rVV10 run on Rn [P63/mmc], at 3 GPa finished: lowest q = 0 optical phonon frequency ν_opt (minus sign if imaginary) = 31.41 cm^-1
SCAN run on Al1 In2 Sc1 [No. 123], constrained to the YIn2Al lattice finished: calculated energy gap = 0.00 eV
r2SCAN run on rock-salt NaF [Fm-3m] finished: mean atomic volume = 12.1 Å3/atom [measured: volume 12.44 Å³/atom (303 K, diffraction)]
rVV10 run on orthorhombic silicon(IV) sulfide, uniaxial strain ∥ [100]: +3% (remark: doubtful: it relaxed to a cell whose proportions differ from the given one's by over 8%) finished: lowest q = 0 optical phonon frequency ν_opt (minus sign if imaginary) = 75.45 cm^-1
B3PW91 run on lanthanum fluoroselenide (LaSeF) [No. 129], constrained to the LaSF lattice finished: calculated energy gap = 2.21 eV [measured: unstrained LaSeF (P4/nmm): band gap 2.2 eV]
r2SCAN run on Br2 Cs3 F1 H1 Rb1 [No. 6] finished: density ρ = 3.757 g/cm^3, mean distance to the closest neighbouring atom = 3.155 angstrom, a = 8.054 angstrom, cell length b = 4.682 angstrom, unit-cell parameter c = 8.227 angstrom, angle between the a and c axes of the conventional cell = 108.9 degrees
r2SCAN run on MnFeNiGa [F-43m], at 10 GPa finished: lowest q = 0 optical phonon frequency ν_opt (minus sign if imaginary) = 239.8 cm^-1
PBEsol run on Mn3 Pd2 [No. 123] (remark: not the ground state; doubtful) finished: net spin moment = 1.86 μ_B/atom
HISS run on Hf2WIn [P4/mmm] finished: bulk modulus B = 145 GPa
PBEsol run on Cu1 Mg1 Zn2 [No. 139] finished: C13 = 79.64 GPa, C33 = 93.52 GPa, C44 = 49.69 GPa, intraband plasma frequency ωp (isotropic average) = 7.585 eV, bare in-plane plasma frequency ωp,ab = 8.065 eV, c-axis Drude plasma frequency = 6.519 eV
r2SCAN run on Cl5 F1 K1 Na2 Pd1 [No. 8] finished: average DOS within approximately ±0.2 eV of the Fermi level = 0.237 states/eV per atom
PBEsol run on Nb2 Ta2 W1 [No. 107] finished: calculated energy gap = 0.00 eV